Formula; Space group; System; Functional; Remark; Result; experiment
ZrIn2MgN4; I-42m, no. 121; -; DFT-PBEsol; -; compression modulus 134 GPa; -
ZnCd4STe4; R3m, no. 160; -1.5% biaxial strain in the (11-20) plane; DFT-PBEsol; -; lowest ω_opt(Γ) (< 0 if imaginary) 20.58 cm⁻¹; -
MoV3Si2; Cmmm, no. 65; -; DFT-HSE06; -; formation energy from the elements -0.42 eV atom⁻¹; -
CrTiNa2S4; P2/m, no. 10; -; DFT-HSE06; -; cell volume per atom 18.4 A^3/atom; -
ZnCuSr2; Amm2, no. 38; on the lattice of Sr2IrZn; DFT (LDA); -; "electronic density of states near the Fermi level (within about 0.2 eV) 0.624 states/eV per atom; average Fermi velocity 4.398 10⁵ m/s"; -
AlYLi2SeS3; Pm, no. 6; -; DFT-PBEsol; -; cell volume per atom 18.4 A^3/atom; -
VMgO3; Cmcm, no. 63; -; DFT (LDA); -; largest local magnetic moment (spin contribution) 0.968 μ_B; -
Zn3BeSe2Te2; Pmm2, no. 25; -; DFT-r2SCAN; -; cell volume per atom 24.1 A^3/atom; -
BiSnAu3Sb; Cmcm, no. 63; -; MACE-MPA-0 (machine-learned potential); -; cell volume per atom 24.9 A^3/atom; -
CuW; P63/mmc, no. 194; on the lattice of NbCu; HISS; -; theoretical Eg 0.00 eV; -
In2Sc3Lu2N7; R3m, no. 160; -; DFT-PBEsol; -; "hole conductivity effective mass (directional harmonic mean) 0.413 m₀; arithmetic mean of the Voigt and Reuss shear moduli 122.5 GPa; polycrystalline Young's modulus (Hill) 304.0 GPa; elastic modulus C11 386.7 GPa; elastic modulus C12 108.3 GPa"; -
1T-niobium disulfide; -; -; r²SCAN+D3(BJ); -; cell volume per atom 19.3 A^3/atom; -
CaAgI5Br; P1; -; DFT-HSE06; -; Debye characteristic temperature from elastic data 102.0 K; -
zinc nitride; P-3m1, no. 164; -; r²SCAN+D3(BJ); -; electronic density of states near the Fermi level (within about 0.2 eV) 0.025 states/eV per atom; -
ZrHf2Mg2; I4/mmm, no. 139; -; vdW-DF3-opt1; -; electronic density of states near the Fermi level (within about 0.2 eV) 0.684 states/eV per atom; -
CdPt2Ru; P4/mmm, no. 123; -; DFT-PBEsol; -; formation energy from the elements -0.09 eV atom⁻¹; -
SnSrSeO6; P312, no. 149; -; vdW-DF2; -; compression modulus 87 GPa; -
GaAl2N3; P3m1; +2% biaxial strain in the (0001) plane; PET-OMat-S (machine-learned potential); -; "ΔE vs. the undeformed cell 11.85 meV per atom; average in-plane stress (tensile positive) 8.338 GPa"; -
ordered GaP0.75Sb0.25; P-43m, no. 215; -; DFT-r2SCAN; -; cell volume per atom 22.2 A^3/atom; -
SrHg2Ga2; I4/mmm; -; MACE-MPA-0 (machine-learned potential); without LO-TO splitting; highest Γ-point phonon frequency 128 cm⁻¹; -
ordered Sc0.5Al0.5N; Pmc21, no. 26; +0.75% uniaxial strain along [010]; TM; -; "ΔE vs. the undeformed cell 0.318 meV per atom; applied uniaxial stress (σ > 0 for tension) 0.998 GPa"; -
rhombohedral BTO; -; -; PET-OMat-S+D3(BJ) (machine-learned potential); -; "lattice thermal conductivity at room temperature, averaged over x, y and z 7.142 W/mK; basal-plane (⊥ c) lattice thermal conductivity at room temperature 7.566 W/mK; c-axis κ_lat at room temperature 6.294 W/mK; average lattice thermal conductivity of the isotopically pure crystal at room temperature 7.171 W/mK"; BaTiO3 (P4mm): thermal conductivity = 0.048 W/(cm K) (polycrystal, 300 K), thermal conductivity = 5.5 W/(m K) (in the basal plane, 300 K, steady state), thermal conductivity = 2.6 W/(m K) (single crystal, along c, 295 K, frequency-domain thermoreflectance)
Au2AgCoIn2; P-4m2; -; DFT-HSE06; not the ground state; "elastic modulus C44 22.62 GPa; largest local magnetic moment (spin contribution) 2.106 μ_B"; -
In6PAs4Sb; P3m1, no. 156; -; DFT-r2SCAN; -; cell volume per atom 29.1 A^3/atom; -
AlCuIrZr; F-43m, no. 216; -; DFT-PBEsol; -; compression modulus 180 GPa; -
SnCu2SiP4; I-4, no. 82; -; BEEF-vdW; -; formation energy from the elements -0.06 eV atom⁻¹; -
InCuPt2; I4/mmm, no. 139; -; r²SCAN+SOC; -; theoretical Eg 0.00 eV; -
GaInCu2O4; Pnnm, no. 58; -; DFT-r2SCAN; without LO-TO splitting; highest Γ-point phonon frequency 744 cm⁻¹; -
ScCuS2; I-42d, no. 122; +1.12% shear strain between [001] and [110]; DFT-PBEsol; -; "lowest ω_opt(Γ) (< 0 if imaginary) 57.08 cm⁻¹; mean electronic dielectric constant ε∞ 8.682; zero-frequency electronic refractive index (directional average) 2.946"; -
cubic boron arsenide; F-43m, no. 216; -1% uniaxial strain along [001]; GW (G0W0@PBEsol); -; theoretical direct band gap 3.992 eV; unstrained BAs (zinc blende, F-43m): smallest direct gap = 4.12 eV (300 K, spectroscopic ellipsometry)
MgZn2F6; P-31m; -; DFT-PBEsol; -; electron effective mass 0.48 m₀; -
AlSr2AsO6; Fm-3m, no. 225; -; r²SCAN+D3(BJ)-ATM; -; static εr 16.6; -